First-principles data

[DFT (r2SCAN)] LaSr4 (R-3m): formation energy = 0.1 eV per atom
[DFT (PBEsol)] Lu2ScAlO6 (I4/m), at 16 GPa (remark: doubtful): hole mass (harmonic mean over directions) = 1.273 m_e
[EAM (force field)] WTa (Cmmm), +3% [100] uniaxial strain (remark: without LO-TO splitting): highest zone-center phonon frequency = 195 cm⁻¹
[hybrid DFT (HSE06)] MoVSe3S (P3m1), at 2 GPa: largest spin moment on one atom = 1.103 μB
[WC] Mg3PAs (Pmm2): hole mass (harmonic mean over directions) = 0.552 m_e
[DFT (PBEsol)] Hf2NbO6 (P-3m1), -3.6% uniaxial strain along [0001] (remark: doubtful: the average over energy may be far from the value at the Fermi level itself, and can even change the other way): density of states within about 0.2 eV of the Fermi level = 0.715 states/eV per atom
[DFT (PBE)] 15R-zinc(II) sulfide (R3m): volume = 21 Å³ per atom [expt.: volume = 19.85 Å³/atom (15-layer polytype, diffraction)]
[PET-OMAD-S (machine-learned potential)] ordered Ta0.5Nb0.5C (Ama2): formation energy = -0.3 eV per atom
[GFN1-xTB (tight binding)] ordered Sn0.2Si0.8C (R3m), -1.5% [11-20] uniaxial strain (remark: doubtful): mean electron effective mass = 0.66 electron masses
[PET-OMat-S (machine-learned potential)] CuAsTe2 (P-4m2): volume = 29 Å³ per atom
[DFT (r2SCAN)] B20 manganese silicide, -0.75% (001) biaxial strain: calculated band gap = 0.0 eV [expt.: unstrained MnSi (P213): band gap = 0 eV (a metal, no gap)]
[SevenNet-l3i5+D3(BJ) (machine-learned potential)] HgCdS2 (P63mc), +2.25% shear strain between [0001] and [11-20]: energy relative to the unstrained cell = 0.405 meV/atom, shear stress = 0.226 GPa
[r2SCAN+rVV10] CoIn2F4 (I4/mmm) (remark: doubtful: it includes the strain energy of another functional's geometry): formation energy = -1.9 eV per atom
[PET-OMat-S (machine-learned potential)] elemental iron (Fe) (Fm-3m): longitudinal speed of sound in a polycrystal = 5.175 km/s, transverse speed of sound in a polycrystal = 3.332 km/s, elastic Debye temperature = 500.1 K [expt.: Fe (Im-3m): longitudinal speed of sound = 5.85 km/s (293 K, isotropic solid), transverse speed of sound = 3.23 km/s (293 K, isotropic solid); Fe (phase not stated): Debye temperature = 470 K (low temperature limit)]
[rigid-ion Morse (force field)] ZrTi3O8 (Cmmm): shear modulus (Hill average) = 129.7 GPa, Young's modulus (Hill average) = 328.4 GPa, Poisson's ratio (Hill average) = 0.266, longitudinal speed of sound in a polycrystal = 9.462 km/s, transverse speed of sound in a polycrystal = 5.340 km/s, elastic Debye temperature = 794.1 K
[DFT (r2SCAN)] ZnBeSTe (Cm) (remark: doubtful): mean electron effective mass = 0.38 electron masses